With DFT-PBE, we obtain for InN<sub>2</sub>Sc (R-3m, rhombohedral) (ε<sub>biax</sub> = +1% in the (0001) plane) a calculated band gap of 1.10 eV.
Experimentally, YTaO4 (P2/c) has an optical gap of 5.1 eV (at an unstated temperature, from absorption and luminescence, on a powder). With HSE06@PBE, we obtain for M'-YTaO4 (P2/c) (remark: doubtful: the step to a band edge, which was taken from another method's bands, may not hold here) a calculated band gap of 5.94 eV.
Calculations on GeNi<sub>4</sub>Si<sub>3</sub> (R3, rhombohedral) (ε<sub>biax</sub> = +3% in the (10-10) plane) with r2SCAN+rVV10 yield a calculated band gap of 0.00 eV.
With DFT-PBEsol, we obtain for AlGaLu<sub>2</sub>O<sub>6</sub> (R3, rhombohedral) (remark: doubtful) a calculated band gap of 3.39 eV.